Calculations on InAlB2P4 (#121) with LAK yield a formation energy per atom of -0.17 eV per atom.
With M05-2X, we obtain for PbNiC2O6 (R-3m) (at 5 GPa) (remark: doubtful: the k-points may have missed a band edge, or a crossing of bands) a computed band gap E_g of 7.67 eV.
With DFT-r2SCAN, we obtain for intermetallic Ag7Cu (#166) ((0001)-plane biaxial strain: -1%) (remark: doubtful) an elastic strain energy of 2.071 meV atom⁻¹.
Calculations on intermetallic Au3AgIn3Bi2 (#20) with DFT (LDA) (remark: doubtful: it includes the strain energy of another functional's geometry) yield a formation energy per atom of -0.07 eV per atom.
Calculations on Cd2Zn3S4Te (#160) (using the Mg2Zn3S4Te cell parameters) with DFT-r2SCAN yield an average nearest-neighbor distance of 2.387 Å and a d_avg (Cd site to first-shell neighbours) of 2.580 Å.
Calculations on InGa3N2As2 (#160) (pressure: 8 GPa) with DFT-PBEsol (remark: doubtful: the cell's symmetry or starting geometry may have kept it from a lower structure) yield a V/N of 16.3 Å^3/atom.
Calculations on the gallium indium nitride Ga9In3N2 (#164) with DFT-r2SCAN yield a N(E) within ~0.4 eV of E_F of 0.363 states/eV per atom.
With DFT-PBEsol, we obtain for HfZrNi8As4 (Cmmm) (+2% biaxial strain in the (100) plane) a N(E) within ~0.4 eV of E_F of 0.721 states/eV per atom, an elastic strain energy of 9.533 meV atom⁻¹ and an average in-plane stress (tensile positive) of 5.945 GPa.
Calculations on Li2BaSiO4 (barium lithium orthosilicate) (#121) with MACE-MPA-0 (machine-learned potential) yield a lowest Γ-point phonon frequency excluding acoustic modes (imaginary reported as negative) of 138.9 cm-1.
With SevenNet-0+D3(BJ) (machine-learned potential), we obtain for ScInGaAlO6 (#146) a B_0 of 152 GPa.
Calculations on Hg3S2Se (#115) with Stillinger-Weber (force field) yield a B_0 of 62 GPa.
With rVV10, we obtain for intermetallic Hf2WCr2Mo (#12) (remark: doubtful: it includes the strain energy of another functional's geometry) a formation energy per atom of -0.09 eV per atom.
Calculations on intermetallic HfAgZn2 (#225) (using the LaAgZn2 cell parameters) with DFT-PBEsol yield a B_0 of 33 GPa.
With PET-OMAD-S+D3(BJ) (machine-learned potential), we obtain for CBr3F (Pnma) (at 3 GPa) (remark: without LO-TO splitting) a highest optical phonon frequency at Γ of 1039 cm-1.
With DFT-r2SCAN, we obtain for the lanthanum copper sulfide LaCuS3 (#167) a formation energy per atom of -1.25 eV per atom.
With PBEsol+SOC, we obtain for intermetallic V6NiBi2 (#189) a computed band gap E_g of 0.00 eV.
With rev-vdW-DF2, we obtain for In2Ga2SSe3 (#6) ((001)-plane biaxial strain: -3.6%) a computed direct band gap of 1.152 eV.
Calculations on intermetallic Ti3HfMn4 (#69) with DFT-r2SCAN (remark: doubtful) yield a spin polarisation in the vicinity of the Fermi level of -74.06 % and a maximum local spin moment of 1.647 μ_B.
Calculations on YSb2O4Cl (#123) with DFT-PBEsol yield a C13 of 35.30 GPa, a C33 of 103.6 GPa, a C44 of 27.36 GPa, a ν_VRH of 0.271, a longitudinal sound velocity v_l (polycrystalline) of 5.014 km s⁻¹ and an aggregate shear-wave velocity V_S of 2.809 km s⁻¹.
Calculations on intermetallic AgCo4Ni3 (#12) with SOGGA yield a net magnetization of 1.08 μB/atom.
Calculations on HgCoC4N4Se4 (#82) ((001)-plane biaxial strain: +1.6%) with DFT-HSE06 yield an a-axis length of 11.52 Å, a cell parameter along the c axis of 5.265 Å, a volumetric mass density of 3.231 g/cm³, an average nearest-neighbor distance of 1.508 Å, a distance from carbon to the closest atom in its first coordination shell of 1.158 Å and a first-shell C bond distance (max.) of 1.158 Å. As measured, unstrained HgCoC4N4Se4 (I-4) has a = 11.281, c = 4.621 Å (213 K, diffraction).
Calculations on layered hexagonal MgMoN2 ((0001)-plane biaxial strain: -1.5%) with DFT-PBEsol yield an a-axis length of 2.856 Å, a cell parameter along the c axis of 10.56 Å, a volumetric mass density of 6.602 g/cm³, an average nearest-neighbor distance of 2.103 Å, a distance from molybdenum to the closest atom in its first coordination shell of 2.094 Å and a first-shell Mo bond distance (max.) of 2.094 Å. In experiments on unstrained MgMoN2 (P63/mmc), a = 2.924 Å (powder XRD).
Calculations on the tungsten cobalt silicide WCo3Si5 (#119) (+1.6% (001) biaxial strain, out-of-plane dimension fixed) with r²SCAN+rVV10 yield a N(E) within ~0.2 eV of E_F of 0.267 states/eV per atom, an elastic strain energy of 9.510 meV atom⁻¹ and an average in-plane stress (tensile positive) of 7.084 GPa.
With DFT-HSE06, we obtain for Mg2Ge2Sb3P (C2) a computed direct band gap of 1.168 eV and a hole effective mass (harmonic mean over directions) of 0.175 mₑ.
Calculations on RuO4 (C2/c) (+2% biaxial strain in the (001) plane) with BEEF-vdW yield an average electron effective mass of 2.96 mₑ.
Calculations on Tl2NbO3F (#107) (under uniaxial strain of -1.5% in the [100] direction, other dimensions fixed) with DFT-PBEsol yield a computed direct band gap of 2.422 eV.
Calculations on intermetallic W2Pt4Ni3 (#12) with PET-OMat-S (machine-learned potential) (remark: without LO-TO splitting) yield a highest optical phonon frequency at Γ of 222 cm-1.
Calculations on CuFeBi (P4/nmm) (-0.8% uniaxial strain along [001]) with DFT-r2SCAN yield a net magnetization of 0.90 μB/atom.
Calculations on the aluminum tin oxide Al2Sn2O7 (#15) with SevenNet-l3i5 (machine-learned potential) yield a B_0 of 104 GPa.
With DFT-HSE06, we obtain for Pb2In2S3Po2 (#164) a computed band gap E_g of 0.26 eV.
Calculations on CrSCl (chromium thiochloride) (#59) with rev-vdW-DF2+SOC yield a maximum local spin moment of 2.883 μ_B and a maximum absolute m_orb over all atomic sites of 0.025 μ_B.
Calculations on intermetallic PtIn4 (#229) with PET-OMat-S (machine-learned potential) yield a formation energy per atom of -0.12 eV per atom.